DFT results

According to optB88-vdW, LaIBr2 (Cmc21, #36) (+2% strain applied along the [100] axis) has an E(ε) − E(0) of 1.932 meV/atom and a σ (uniaxial, tension positive) of 0.892 GPa.
According to HSE, rhombohedral Sb ((11-20)-plane biaxial strain: -1%) (remark: without LO-TO splitting) has an ω_max(Γ) of 166 cm^-1. Experiment gives Sb (R-3m) a highest zone-centre phonon of 150 cm⁻¹ (at room temperature, by Raman spectroscopy, on crystalline antimony of 99.999% purity).
At the GGA-PBEsol level, Mo2SiC (Imm2) shows a min. optical phonon freq. at Γ (imag. as negative) of 172.4 cm^-1.
According to vdW-DF-cx, CuNaSc2O4 (R-3m, #166) (1:1 superlattice) has a volume of 13.4 A^3/atom.
According to SOGGA, NbAlBa2O6 (Fm-3m, #225) has a polycrystalline Poisson's ratio ν (Hill average) of 0.248, an isotropic aggregate V_P of 6.946 km s⁻¹, a speed of sound (shear waves, polycrystal) of 4.019 km s⁻¹ and a Θ_D (elastic) of 573.8 K.
According to GGA-PBEsol, HgZn2O3 (R-3m, #166) has a min. optical phonon freq. at Γ (imag. as negative) of 75.68 cm^-1.
At the GGA-PBEsol level, VSiSb (P4/nmm, #129) (with the lattice vectors of NbSiSb) (remark: doubtful) shows a resistivity ρ at 300 K of 38.1 μΩ cm.
At the HSE level, RhAsSe (P213, #198) shows a calculated minimum direct band gap of 1.964 eV.
According to vdW-DF, VRh (Cmmm) has a min. optical phonon freq. at Γ (imag. as negative) of 121.3 cm^-1.
According to HSE06+D3(BJ), beta-As2Te3 (R-3m) (+0.8% biaxial strain in the (0001) plane) has a calculated energy band gap of 0.24 eV. Experimentally, unstrained As2Te3 (C2/m) has a band gap of 1.0 eV (298 K).
According to SevenNet-l3i5 (machine-learned potential), ordered Ga0.4Al0.6As (Cm, #8) has a volume of 23.7 A^3/atom.
At the r²SCAN level, W2B (I4/mcm, #140) ((110)-plane biaxial strain: -0.75%) shows a volume of 12.1 A^3/atom. As measured, unstrained W2B (I4/mcm) has a volume of 12.26 Å³/atom (diffraction).
According to GGA-PBEsol, Hf6CNO (P312) (-4.5% uniaxial strain along [1-100]) has a calculated energy band gap of 0.00 eV.
According to GGA-PBEsol, InZnAu4Sr (I-4m2, #119) (remark: without LO-TO splitting) has an ω_max(Γ) of 201 cm^-1.
At the r²SCAN level, Nb4Ta3 (I4/mmm, #139) ((110)-plane biaxial strain: +0.75%) shows a min. optical phonon freq. at Γ (imag. as negative) of 33.40 cm^-1.
At the LDA level, SnMg2SrSi (I4mm, #107) shows a formation energy from the elements of -0.44 eV atom⁻¹.
According to HSE, Cu3TaTi2 (Pmmm, #47) (remark: doubtful: it relaxed to a cell whose proportions differ from the given one's by over 8%; without LO-TO splitting) has an ω_max(Γ) of 242 cm^-1.
According to GGA-PBEsol, hexagonal GaInO3 ([0001]–[11-20] shear strain: +1.5%) has a total (electronic + ionic) dielectric constant of 12.8.
At the LDA level, GaRhTi (P63/mmc, #194) shows an electronic DOS in a window of about ±0.2 eV centered on the Fermi energy of 0.607 states/eV per atom.
According to HSE06+D3(BJ), MoWSe2S2 (P1, #1) has an orientationally averaged effective hole mass (harmonic average) of 0.659 m0, a polycrystalline shear modulus in the Voigt-Reuss-Hill approximation of 54.06 GPa, an isotropic Young's modulus in the Voigt–Reuss–Hill (VRH) scheme of 130.0 GPa, a maximum zone-centre vibrational frequency of the computational cell of 457.0 cm^-1, a ΔE_mix vs. Cm WMoSe4 and Cm WMoS4 of -0.829 meV/atom and a polycrystalline Poisson's ratio ν (Hill average) of 0.202.
At the vdW-DF3-opt1 level, Y2CSe (R-3m) shows a calculated energy band gap of 0.00 eV.
At the r²SCAN level, TaLi3S4 (P-43m, #215) shows a volume of 27.8 A^3/atom.
According to SevenNet-l3i5+D3(BJ) (machine-learned potential), In2K2As2O (C2/m, #12) has a bulk modulus B_0 of 24 GPa.
At the vdW-DF-cx level, Au5Ge (P-1, #2) shows an electronic DOS in a window of about ±0.4 eV centered on the Fermi energy of 0.334 states/eV per atom.
According to mTASK, Ba2KPO (P4/mmm, #123) has an orientationally averaged effective hole mass (harmonic average) of 0.357 m0.
According to LDA, SnCdGe2P4 (I-4, #82) has a calculated energy band gap of 0.00 eV.
At the LDA level, ZnWO4 (P2/c) (-2.4% uniaxial strain along [001]) shows an E(ε) − E(0) of 4.283 meV/atom and a σ (uniaxial, tension positive) of -5.316 GPa.
At the r²SCAN level, Pd2Si3 (P63/mmc, #194) (with the lattice vectors of Ni2Si3) shows an average nearest-neighbor distance of 2.295 Å and a mean distance d_avg of the 8 nearest atoms from the Pd site of 2.353 Å.
At the r²SCAN level, Zn2SrF6 (C2/m, #12) ((001)-plane biaxial strain: +1.2%) shows a volume of 14.8 A^3/atom.
According to HSE, Ba2MgIn3 (Cm) (at 1 GPa) has a volume of 32.1 A^3/atom.
According to r²SCAN, Na2H2ClF3 (Pm, #6) has a mean shortest distance from F to any other atom of 1.113 Å and a mean shortest distance from Cl to any other atom of 1.692 Å.
At the r²SCAN level, SnCdRb2Br6 (R3, #146) (remark: without LO-TO splitting) shows an ω_max(Γ) of 164 cm^-1.